DFT results

Crystal	Symmetry	System	Method	Remark	Result	lab value
TaNbC₂	No. 164	-	DFT-PBEsol	-	lowest optical phonon at the zone centre (negative if imaginary) 81.83 cm⁻¹	-
CuAu-ordered InGaSb2	P-4m2	+2.4% uniaxial strain along [100]	DFT-PBE	-	energy relative to the unstrained cell 3.423 meV/atom; uniaxial stress, positive in tension 1.363 GPa	-
HfZrTiN₃	No. 164	P-3m1-type order, 33% pairs of dissimilar atoms	MACE-MPA-0 (machine-learned potential)	-	bulk modulus 262 GPa	-
Sn₂Si₄C₃Ge₃	No. 156	ε_biax = +2.4% in the (0001) plane	rev-vdW-DF2	doubtful	shortest distance from Ge to its first shell of neighbours 2.291 Å	-
Sr₂ZrSnO₆	No. 87	-	DFT (LDA)	doubtful	hole mass (harmonic mean over directions) 2.422 m_e	-
NiAgIn	P3m1	-	DFT-PBEsol	-	volume 15.6 Å³ per atom	-
Li₂VSe₂	No. 115	ferromagnetic (100) planes stacked antiferromagnetically	DFT-HSE06	-	net moment 0.00 μB per atom	-
simple cubic Bi	Pm-3m	-	DFT (LDA)	-	volume 32.6 Å³ per atom	Bi (R-3m): volume = 35.38 Å³/atom (diffraction)
Pb₂GeSi₅	No. 35	uniaxial strain ε = +0.8% along [001]	DFT-PBE	-	longest distance from Ge to its first shell of neighbours 2.700 Å; mean transverse strain -0.223 %	-
Nb₂Se₃	No. 11	(001) plane strained biaxially by -1.5%, remaining dimensions unchanged	DFT-PBE	-	computed band gap 0.00 eV	unstrained Nb2Se3 (P21/m): band gap = 0 eV (a metal, no gap)
wurtzite BN	-	ε_biax = -0.8% in the (10-10) plane	DFT-PBEsol	-	energy relative to the unstrained cell 2.643 meV/atom; mean in-plane stress, positive in tension -8.619 GPa	-
In₃GaPAs₃	No. 25	-	PBEsol+D3	doubtful: it includes the strain energy of another functional's geometry	energy of formation -0.22 eV per atom	-
Ba3ICl5	-	sheet	DFT-PBEsol	doubtful	electron affinity 2.17 eV	-
Zn₂SeTe	No. 31	-	Stillinger-Weber (force field)	-	volume 25.6 Å³ per atom	-
Ru₄HfTiSi₄	No. 123	-	DFT-r2SCAN	-	density 8.133 g/cm³; mean distance to the nearest neighbour 2.468 Å; lattice constant a 4.063 Å; lattice constant c 9.187 Å; mean distance from the Ti site to its 18 nearest neighbours 3.115 Å	-
rock-salt InN	No. 225	-	DFT-PBEsol	-	bulk modulus 179 GPa	bulk modulus = 170 GPa (rocksalt)
Cu	-	ε_biax = -1.5% in the (110) plane	DFT-PBE	doubtful	energy relative to the unstrained cell 3.699 meV/atom	-
MgInAlO₄	No. 74	uniaxial strain ε = +1% along [001]	DFT-PBEsol	-	volume 11.2 Å³ per atom	-
6H-SiC	P63mc	-1.6% biaxial strain in the (0001) plane	GFN1-xTB (tight binding)	-	volume 11.0 Å³ per atom	unstrained SiC (6-layer polytype, P63mc): volume = 10.36 Å³/atom (diffraction)
Te₂MoO₉	No. 65	-	PET-OMAD-S (machine-learned potential)	-	volume 15.4 Å³ per atom	-
InAlO₃	No. 160	-	DFT-PBEsol	-	volume 10.4 Å³ per atom	-
Hf2TaNi2Si3	Cm	-2.4% biaxial strain in the (001) plane, other dimensions held	DFT-PBEsol	-	mean distance to the nearest neighbour 2.372 Å; shortest distance from Ta to its first shell of neighbours 2.592 Å; longest distance from Ta to its first shell of neighbours 3.382 Å	-
α-Li₂O	-	-	PET-MAD-S 1.6 (machine-learned potential)	-	volume 8.0 Å³ per atom	volume = 8.26 Å³/atom (diffraction)
Pb2STe	P4/mmm	-	DFT-PBE	-	computed smallest direct gap 0.149 eV	-
K3NbO8	I-42m	-	PBE0@PBE	-	computed smallest direct gap 6.037 eV	-
CuGaO₂	No. 160	pressure: 1.5 GPa	LDA+U	-	density of states within about 0.2 eV of the Fermi level 0.287 states/eV per atom; mean Fermi velocity 1.817 10⁵ m/s	-
cubic CsCdCl3	Pm-3m	-	PET-OMAD-S (machine-learned potential)	-	volume 28.2 Å³ per atom	volume = 28.12 Å³/atom (diffraction)
ScAlO₃	No. 12	-	DFT-PBE	doubtful	hole mass (harmonic mean over directions) 2.313 m_e	-
SnSi₃O₈	No. 5	uniaxial strain ε = -0.5% along [001]	DFT (LDA)	-	mean electron mass 0.67 electron masses	-
Sr3ZrSn2O9	Cmmm	-2% biaxial strain in the (010) plane	DFT-PBEsol	-	longest distance from Sr to its first shell of neighbours 2.982 Å; strain normal to the (010) plane 1.465 %	-
BaSrHf2O6	P4/mmm	+0.75% biaxial strain in the (001) plane	PET-OMAD-S (machine-learned potential)	-	energy relative to the unstrained cell 1.811 meV/atom; mean in-plane stress, positive in tension 2.729 GPa	-
VSnSe₄	No. 164	uniaxial strain ε = -1% along [11-20]	PBE+D3(BJ)	-	mean transverse strain 0.305 %	-